{"formula": "Ge2 Np1 Rh2", "sg": "I4/mmm", "case": "+3% uniaxial strain parallel to [001]", "xc": "PBEsol", "lattice parameter along the a axis [Å]": 4.014, "lattice parameter c [Å]": 10.74, "density [g/cm³]": 11.29, "mean nearest-neighbour (NN) spacing [Å]": 2.577, "shortest Rh–neighbor distance in the first coordination shell [Å]": 2.441, "largest Rh–ligand distance in the first coordination shell [Å]": 2.441}
{"formula": "Ag4 Mg5 Tl1", "sg": "P4/mmm", "case": "+3% isotropic strain within the (001) plane", "xc": "PBEsol", "remark": "doubtful", "strain energy [meV per atom]": 7.771}
{"formula": "Ac1 Bi2 Li2 Na1", "sg": "P-3m1", "xc": "HSE12s", "calculated band-gap energy [eV]": 0.63}
{"formula": "La1 Ni1", "sg": "Cmcm", "case": "+2% isotropic strain within the (001) plane", "xc": "HSE06", "calculated band-gap energy [eV]": 0.00, "measured": "unstrained La1 Ni1 (Cmcm): band gap = 0 eV (a metal, no gap)"}
{"formula": "Ge1 Mo2 Pd2 Si1", "sg": "Pmc21", "xc": "PET-OMat-S (machine-learned potential)", "heat of formation [eV atom⁻¹]": -0.26}
{"formula": "Co6 Fe1 Mn5", "sg": "C2/m", "xc": "HSE06", "remark": "doubtful: it relaxed to a cell whose proportions differ from the given one's by over 8%", "average volume per atom [Å³ per atom]": 13.7}
{"formula": "V2CuSi", "sg": "Ama2", "xc": "PBEsol", "heat of formation [eV atom⁻¹]": -0.17}
{"formula": "Au1 Cu7 Pt1", "sg": "Imm2", "case": "+0.8% isotropic strain within the (100) plane", "xc": "PBEsol", "electronic DOS in a window of about ±0.2 eV centered on the Fermi energy [states/eV per atom]": 0.329, "strain energy [meV per atom]": 1.112, "half-trace of the in-plane stress tensor (compression negative) [GPa]": 2.018}
{"formula": "ordered ScTe0.75Se0.25", "sg": "Cmmm", "case": "Imma ordering, 42% unlike pairs", "xc": "r²SCAN", "average volume per atom [Å³ per atom]": 24.3}
{"formula": "ordered Mg0.25Zn0.75Pt", "sg": "I4/mmm", "case": "-1.2% isotropic strain within the (100) plane", "xc": "SOGGA", "average volume per atom [Å³ per atom]": 14.0}
{"formula": "La2 Ni1 O6 V1", "sg": "R-3", "case": "P = 3 GPa", "xc": "PBEsol+DMFT", "maximum dynamically screened moment of a d shell in the paramagnetic state [μ_B]": 1.835, "max. instantaneous d moment [μ_B]": 1.889}
{"formula": "Ge2 Nb1 Si2 W1", "sg": "C2/m", "case": "P = 2.5 GPa", "xc": "AM05", "calculated band-gap energy [eV]": 0.00}
{"formula": "Ga1 Na1 O2", "sg": "P63/mmc", "xc": "HSE06", "remark": "doubtful: differences from other cells or methods may come from unequal k-meshes, smearings or other settings", "calculated band-gap energy [eV]": 2.60}
{"formula": "Ba3Sr3Pb2SbGe3", "sg": "C2", "case": "-1% biaxial strain in the (010) plane", "xc": "HSE12s", "calculated band-gap energy [eV]": 0.00}
{"formula": "Zr2NbB4", "sg": "Immm", "xc": "PBEsol", "lattice parameter along the a axis [Å]": 3.149, "length of lattice vector b [Å]": 3.414, "lattice parameter c [Å]": 14.72, "density [g/cm³]": 6.685, "mean nearest-neighbour (NN) spacing [Å]": 2.092}
{"formula": "La3GeN", "sg": "Pm-3m", "xc": "PET-OMat-S (machine-learned potential)", "incompressibility [GPa]": 71}
{"formula": "C6 N6 O3", "sg": "P21", "case": "+1.5% isotropic strain within the (001) plane", "xc": "r2SCAN+D3(BJ)", "average volume per atom [Å³ per atom]": 13.1}
{"formula": "C5H11NO2", "sg": "P21/c", "case": "at 2 GPa", "xc": "r2SCAN+D3(BJ)-ATM", "average volume per atom [Å³ per atom]": 7.3, "measured": "C5H11NO2 (P21/c) at ambient pressure: volume = 8.79 Å³/atom (100 K, diffraction)"}
{"formula": "Co1 Ge1 In1", "sg": "P4/nmm", "xc": "PBEsol", "heat of formation [eV atom⁻¹]": -0.12}
{"formula": "La6 Lu1 Se8", "sg": "Fm-3m", "xc": "PBEsol", "lowest Γ-point phonon frequency excluding acoustic modes (imaginary reported as negative) [cm^-1]": 63.67}
{"formula": "Ba1 Se1 Sr1 Te1", "sg": "R3m", "xc": "r²SCAN", "electron band mass [mₑ]": 0.39}
{"formula": "Li1 Nb1 Pt1 Zn1", "sg": "F-43m", "xc": "PET-OMat-S (machine-learned potential)", "incompressibility [GPa]": 143}
{"formula": "Mn1 S2", "sg": "P-3m1", "case": "(0001) plane strained biaxially by +3.6%, remaining dimensions unchanged", "xc": "rev-vdW-DF2", "mean nearest-neighbour (NN) spacing [Å]": 2.354, "shortest S–neighbor distance in the first coordination shell [Å]": 2.354, "largest S–ligand distance in the first coordination shell [Å]": 2.354}
{"formula": "Al1 Cu3 Ga2 Te6", "sg": "Cm", "case": "Cm ordering, 53% unlike pairs", "xc": "PET-MAD-S 1.6 (machine-learned potential)", "average volume per atom [Å³ per atom]": 27.5}
{"formula": "Hf2Pd2GaBi", "sg": "P-4m2", "xc": "PBEsol", "Hill shear modulus [GPa]": 53.80, "isotropic Young's modulus in the Voigt–Reuss–Hill (VRH) scheme [GPa]": 142.1, "c11 [GPa]": 212.6, "c12 [GPa]": 79.21, "c13 [GPa]": 103.4}
{"formula": "Mn2 P1", "sg": "P63/mmc", "xc": "PET-OMat-S (machine-learned potential)", "incompressibility [GPa]": 157}
{"formula": "Cr1 Ni2 Sn1", "sg": "Pm-3m", "xc": "r²SCAN", "remark": "not the ground state", "calculated band-gap energy [eV]": 0.00}
{"formula": "W2MoVTe8", "sg": "P3m1", "case": "-1.5% biaxial strain in the (0001) plane", "xc": "rev-vdW-DF2", "net magnetic moment μ [μB per atom]": 0.06}
{"formula": "As2 Cd1", "sg": "I4122", "case": "-0.8% isotropic strain within the (100) plane", "xc": "HSEsol", "calculated minimum direct band gap [eV]": 1.468}
{"formula": "Co3Ni3Cu", "sg": "Cm", "xc": "EAM (force field)", "lowest Γ-point phonon frequency excluding acoustic modes (imaginary reported as negative) [cm^-1]": 121.6}
{"formula": "Ge1 Re3", "sg": "I4/mmm", "xc": "PBEsol", "density [g/cm³]": 18.15, "mean nearest-neighbour (NN) spacing [Å]": 2.654, "lattice parameter along the a axis [Å]": 3.753, "lattice parameter c [Å]": 8.199, "Re-site bond length averaged over the 12 nearest neighbours [Å]": 2.738}
{"formula": "r-BN", "sg": "R3m", "case": "+1.5% shear strain between [1-100] and [11-20]", "xc": "r2SCAN+rVV10", "electron band mass [mₑ]": 0.49}